Simulation summary

compound; symmetry; system; method; volume [Å3/atom]; measured
Pt2Se3Te; P3m1; -2% uniaxial strain along [1-100]; optPBE-vdW; 23; -
Al3CoPt2; P4/mmm; -; r²SCAN+rVV10; 13; -
Al6NbTi; P4/mmm; -; vdW-DF3-opt1; 16; -
LiLa5S8; I-4; -; PET-OMat-S+D3(BJ) (machine-learned potential); 23; -
NaNCO; R3m; -; WC; 14; volume = 13.93 Å³/atom (diffraction)
Heusler AlRu2Ta; Fm-3m; -; DFT (LDA); 14; -
Lu3N2; P-3m1; -; DFT-r2SCAN; 16; -
AlPd2Nb; P4/mmm; pressurized to 8 GPa; MACE-MPA-0 (machine-learned potential); 15; -